DFT results

compound & symmetry & method & volume [Å³ per atom] & experimental value \\
\hline
lead sulfite & P2$_1$/m & MACE-MPA-0 (machine-learned potential) & 15.8 & volume 14.77 Å³/atom (diffraction) \\